Calculated properties

Within HSE06, monoclinic TaGaSrO5 (space group C2/c) (uniaxial strain ε = -0.75% along [010]) is found to have a length of lattice vector a of 6.981 Å, a b of 9.174 Å, a c lattice constant of 7.524 Å, a calculated density of 6.338 g/cm3, a mean nearest-neighbour (NN) spacing of 1.949 Å and a shortest center-to-vertex distance in the Ga coordination polyhedron of 1.840 Å.
Within PBEsol, monoclinic Mn2SiGe (space group P2_1) ((001) in-plane biaxial strain of +1.6%) is found to have a length of lattice vector a of 4.628 Å, a b of 4.627 Å, a c lattice constant of 4.515 Å, a calculated density of 7.234 g/cm3, a mean nearest-neighbour (NN) spacing of 2.318 Å and a shortest center-to-vertex distance in the Ge coordination polyhedron of 2.345 Å.
Within r2SCAN, MoFe3B4 (space group Pm) is found to have a length of lattice vector a of 4.213 Å, a b of 2.980 Å, a c lattice constant of 5.669 Å, a calculated density of 7.157 g/cm3 and a mean nearest-neighbour (NN) spacing of 1.987 Å.
orthorhombic Co2La2Mg (space group Cmmm) (uniaxial strain ε = -2.4% along [001]) was studied in PBEsol, where its length of lattice vector a equals 3.890 Å, its b equals 14.71 Å, its c lattice constant equals 3.942 Å, its calculated density equals 6.182 g/cm3, its mean nearest-neighbour (NN) spacing equals 2.707 Å and its shortest center-to-vertex distance in the Mg coordination polyhedron equals 3.086 Å.
Within r2SCAN, orthorhombic CaIrGeSn (space group Cmc2_1) (P = 2 GPa) is found to have a length of lattice vector a of 4.207 Å, a b of 10.69 Å, a c lattice constant of 7.152 Å, a calculated density of 8.746 g/cm3, a mean nearest-neighbour (NN) spacing of 2.710 Å and a Ge-site bond length averaged over the 10 nearest neighbours of 2.940 Å.
Within r2SCAN+D3(BJ), rhombohedral W2S3Se (space group R3m) ((0001) in-plane biaxial strain of -1.2%) is found to have a length of lattice vector a of 3.162 Å, a c lattice constant of 75.88 Å, a calculated density of 8.231 g/cm3, a mean nearest-neighbour (NN) spacing of 2.418 Å, a shortest center-to-vertex distance in the Se coordination polyhedron of 2.510 Å and a maximum first-shell bond length around selenium of 2.511 Å.
trigonal Zr3SSe3Te2 (space group P3m1) was studied in r2SCAN+D3(BJ), where its length of lattice vector a equals 3.822 Å, its c lattice constant equals 19.06 Å, its calculated density equals 5.497 g/cm3 and its mean nearest-neighbour (NN) spacing equals 2.707 Å.
tetragonal RhTi was studied in r2SCAN, where its length of lattice vector a equals 2.950 Å, its c lattice constant equals 3.393 Å, its calculated density equals 8.480 g/cm3, its mean nearest-neighbour (NN) spacing equals 2.689 Å, its shortest center-to-vertex distance in the Rh coordination polyhedron equals 2.689 Å and its maximum first-shell bond length around rhodium equals 2.950 Å. Experimentally, it has a = 2.95, c = 3.36 Å (tetragonally distorted CsCl type). Experimentally, RhTi (phase not stated) has a density of 8.31 g/cm³.
orthorhombic NiCo5 (space group Cmmm) (uniaxial strain ε = +0.8% along [100]) was studied in r2SCAN, where its length of lattice vector a equals 3.539 Å, its b equals 10.43 Å, its c lattice constant equals 3.509 Å, its calculated density equals 9.065 g/cm3, its mean nearest-neighbour (NN) spacing equals 2.468 Å and its shortest center-to-vertex distance in the Co coordination polyhedron equals 2.467 Å.
rhombohedral Hg2Mg3STe4 (space group R3m) (uniaxial strain ε = +2% along [1-100]) was studied in HSE06, where its length of lattice vector a equals 4.555 Å, its c lattice constant equals 54.82 Å, its calculated density equals 5.217 g/cm3, its mean nearest-neighbour (NN) spacing equals 2.729 Å, its shortest center-to-vertex distance in the Te coordination polyhedron equals 2.769 Å and its maximum first-shell bond length around tellurium equals 2.835 Å.
orthorhombic InHg2RbTe4 (space group I222) was studied in r2SCAN, where its length of lattice vector a equals 7.415 Å, its b equals 9.006 Å, its c lattice constant equals 9.528 Å, its calculated density equals 5.803 g/cm3 and its mean nearest-neighbour (NN) spacing equals 2.838 Å.
Within PBEsol, rhombohedral Ni2Np (space group R-3m) is found to have a length of lattice vector a of 4.868 Å, a c lattice constant of 12.12 Å, a calculated density of 14.20 g/cm3, a mean nearest-neighbour (NN) spacing of 2.568 Å, a shortest center-to-vertex distance in the Ni coordination polyhedron of 2.434 Å and a maximum first-shell bond length around nickel of 2.461 Å.
Zr3MnAl3Si2 (space group P-62m) was studied in r2SCAN, where its length of lattice vector a equals 6.584 Å, its c lattice constant equals 3.988 Å, its calculated density equals 5.166 g/cm3 and its mean nearest-neighbour (NN) spacing equals 2.577 Å.
Within r2SCAN, rhombohedral Au3Pt2 (space group R-3m) (P = 2 GPa) is found to have a length of lattice vector a of 2.835 Å, a c lattice constant of 35.34 Å, a calculated density of 19.87 g/cm3, a mean nearest-neighbour (NN) spacing of 2.835 Å, a shortest center-to-vertex distance in the Au coordination polyhedron of 2.835 Å and a maximum first-shell bond length around gold of 2.913 Å.
Within r2SCAN, tetragonal SnCu2BeS4 (space group I-42m) is found to have a length of lattice vector a of 5.230 Å, a c lattice constant of 10.71 Å, a calculated density of 4.341 g/cm3 and a mean nearest-neighbour (NN) spacing of 2.212 Å.
Within r2SCAN, ferberite (WFeO4) ((001) in-plane biaxial strain of +0.75%) is found to have a length of lattice vector a of 4.713 Å, a b of 5.729 Å, a c lattice constant of 4.931 Å, a calculated density of 7.576 g/cm3, a mean nearest-neighbour (NN) spacing of 1.895 Å and a shortest center-to-vertex distance in the O coordination polyhedron of 1.816 Å. In the lab, WFeO4 (P2/c) shows a = 4.742, b = 5.722, c = 4.971 Å (synchrotron powder XRD, on the paper's own axes). In the lab, unstrained WFeO4 (ferberite, P2/c) shows a density of 7.51 g/cm³ (298 K).
AgAu3Hg4S4 (space group P-1) was studied in HSE06, where its length of lattice vector a equals 6.588 Å, its b equals 7.045 Å, its c lattice constant equals 7.591 Å, its calculated density equals 8.628 g/cm3, its mean nearest-neighbour (NN) spacing equals 2.359 Å and its shortest center-to-vertex distance in the Hg coordination polyhedron equals 2.429 Å.
HfNbS4 (space group P-3m1) (+2.4% uniaxial strain along [1-100]) was studied in r2SCAN+rVV10, where its length of lattice vector a equals 3.569 Å, its c lattice constant equals 23.43 Å, its calculated density equals 5.210 g/cm3, its mean nearest-neighbour (NN) spacing equals 2.511 Å, its shortest center-to-vertex distance in the Hf coordination polyhedron equals 2.517 Å and its maximum first-shell bond length around hafnium equals 2.536 Å.
trigonal GeSi5 (space group P3m1) (uniaxial strain ε = -2.4% along [11-20]) was studied in r2SCAN, where its length of lattice vector a equals 3.848 Å, its c lattice constant equals 19.17 Å, its calculated density equals 2.923 g/cm3, its mean nearest-neighbour (NN) spacing equals 2.345 Å, its shortest center-to-vertex distance in the Si coordination polyhedron equals 2.337 Å and its maximum first-shell bond length around silicon equals 2.410 Å.
cubic Co (space group Pm-3n) was studied in r2SCAN, where its length of lattice vector a equals 4.437 Å, its calculated density equals 8.960 g/cm3, its mean nearest-neighbour (NN) spacing equals 2.284 Å and its smallest separation between any cobalt atom and another atom equals 2.219 Å. In experiments on Co (α, hexagonal, P63/mmc), the density is 8.9 g/cm³.
tetragonal Ni7Fe6Pt (space group P4/mmm) (P = 3 GPa) was studied in r2SCAN, where its length of lattice vector a equals 2.537 Å, its c lattice constant equals 24.66 Å, its calculated density equals 9.841 g/cm3, its mean nearest-neighbour (NN) spacing equals 2.496 Å, its shortest center-to-vertex distance in the Fe coordination polyhedron equals 2.492 Å and its maximum first-shell bond length around iron equals 2.537 Å.
Within PBEsol, tetragonal Cu8V (space group I4/mmm) (uniaxial strain ε = +1.5% along [001]) (remark: not the ground state) is found to have a length of lattice vector a of 7.565 Å, a c lattice constant of 3.680 Å, a calculated density of 8.820 g/cm3, a mean nearest-neighbour (NN) spacing of 2.506 Å, a shortest center-to-vertex distance in the Cu coordination polyhedron of 2.495 Å and a maximum first-shell bond length around copper of 2.574 Å.
triclinic HgZn4SeTe4 (space group P1) ((001) in-plane biaxial strain of +0.8%) was studied in HSE06, where its length of lattice vector a equals 6.190 Å, its b equals 7.560 Å, its c lattice constant equals 7.479 Å, its calculated density equals 5.997 g/cm3, its mean nearest-neighbour (NN) spacing equals 2.599 Å and its shortest center-to-vertex distance in the Te coordination polyhedron equals 2.653 Å.
Within PBEsol, 2H-AlP ((0001) in-plane biaxial strain of -1.5%) is found to have a length of lattice vector a of 3.801 Å, a c lattice constant of 6.388 Å, a calculated density of 2.408 g/cm3, a mean nearest-neighbour (NN) spacing of 2.344 Å, a shortest center-to-vertex distance in the P coordination polyhedron of 2.344 Å and a maximum first-shell bond length around phosphorus of 2.370 Å. Experiment gives unstrained AlP (zincblende, F-43m) a density of 2.38 g/cm³.
Within HSE06, rhombohedral Nb3ZrO6 (space group R-3) is found to have a length of lattice vector a of 8.149 Å, a c lattice constant of 14.50 Å, a calculated density of 5.568 g/cm3 and a mean nearest-neighbour (NN) spacing of 2.045 Å.
orthorhombic Cd4SSe2Te (space group Amm2) (P = 4 GPa) was studied in HSE06, where its length of lattice vector a equals 4.270 Å, its b equals 8.557 Å, its c lattice constant equals 12.09 Å, its calculated density equals 5.766 g/cm3, its mean nearest-neighbour (NN) spacing equals 2.572 Å and its shortest center-to-vertex distance in the Se coordination polyhedron equals 2.581 Å.
tetragonal TiTe3 (space group P4/mmm) ((110) in-plane biaxial strain of -1%) was studied in PBEsol, where its length of lattice vector a equals 4.246 Å, its c lattice constant equals 5.992 Å, its calculated density equals 6.620 g/cm3, its mean nearest-neighbour (NN) spacing equals 2.981 Å, its shortest center-to-vertex distance in the Te coordination polyhedron equals 2.981 Å and its maximum first-shell bond length around tellurium equals 3.023 Å.
tetragonal Mo2Ba2NO5 (space group P4/mmm) was studied in r2SCAN, where its length of lattice vector a equals 4.037 Å, its c lattice constant equals 8.080 Å, its calculated density equals 7.069 g/cm3 and its mean nearest-neighbour (NN) spacing equals 2.166 Å.
trigonal RuPd (space group P-3m1) was studied in r2SCAN, where its length of lattice vector a equals 2.724 Å, its c lattice constant equals 17.68 Å, its calculated density equals 12.13 g/cm3 and its mean nearest-neighbour (NN) spacing equals 2.661 Å.
Within HSE06, scheelite-type ScVO4 (space group I41/a) (-1% biaxial strain in the (001) plane) is found to have a length of lattice vector a of 4.800 Å, a c lattice constant of 10.76 Å, a calculated density of 4.284 g/cm3, a mean nearest-neighbour (NN) spacing of 1.789 Å, a shortest center-to-vertex distance in the V coordination polyhedron of 1.713 Å and a maximum first-shell bond length around vanadium of 1.713 Å. In experiments on unstrained ScVO4 (I41/amd), the density is 3600 kg/m³.
Within r2SCAN, Ru8Si (space group I4/mmm) (-1.2% uniaxial strain along [110]) is found to have a length of lattice vector a of 7.986 Å, a c lattice constant of 3.788 Å, a calculated density of 11.50 g/cm3, a mean nearest-neighbour (NN) spacing of 2.609 Å, a shortest center-to-vertex distance in the Ru coordination polyhedron of 2.593 Å and a maximum first-shell bond length around ruthenium of 2.726 Å.
tetragonal Bi2O2Te (space group I4/mmm) was studied in r2SCAN, where its length of lattice vector a equals 3.992 Å, its c lattice constant equals 12.79 Å, its calculated density equals 9.408 g/cm3, its mean nearest-neighbour (NN) spacing equals 2.564 Å, its shortest center-to-vertex distance in the O coordination polyhedron equals 2.345 Å and its maximum first-shell bond length around oxygen equals 2.345 Å. In experiments on it, a = 3.98, c = 12.7 Å (tetragonal layered).